{"compound": "LaPd2As2", "space_group": "I4/mmm", "method": "vdW-DF3-opt2", "lattice constant a [Å]": 4.324, "lattice constant c [Å]": 10.402}
{"compound": "CsCl-type PdIn", "method": "PBEsol", "lattice constant a [Å]": 3.247, "experiment": "a = 3.25 Å (B2)"}
{"compound": "aragonite (CaCO3)", "method": "B3LYP", "lattice constant a [Å]": 5.835, "lattice constant b [Å]": 4.998, "lattice constant c [Å]": 8.017, "experiment": "a = 5.743, b = 4.962, c = 7.969 Å (diffraction, on the paper's own axes)"}
{"compound": "hcp Ho", "method": "PBE+D3", "lattice constant a [Å]": 3.548, "lattice constant c [Å]": 5.516, "experiment": "a = 3.578 Å (hcp)"}
{"compound": "xenotime YPO4", "space_group": "I4_1/amd", "method": "r2SCAN", "lattice constant a [Å]": 6.903, "lattice constant c [Å]": 6.024, "experiment": "a = 6.882, c = 6.018 Å (diffraction)"}
{"compound": "Cu3SbSe4", "space_group": "I-42m", "method": "B3LYP", "lattice constant a [Å]": 5.797, "lattice constant c [Å]": 11.559, "experiment": "a = 5.654, c = 11.256 Å (298 K)"}
{"compound": "SmRh2", "space_group": "Fd-3m", "method": "SCAN", "lattice constant a [Å]": 7.516, "experiment": "a = 7.505 Å (diffraction)"}
{"compound": "zinc-blende InSb", "space_group": "F-43m", "method": "vdW-DF-cx", "lattice constant a [Å]": 6.535, "experiment": "a = 6.48 Å (300 K)"}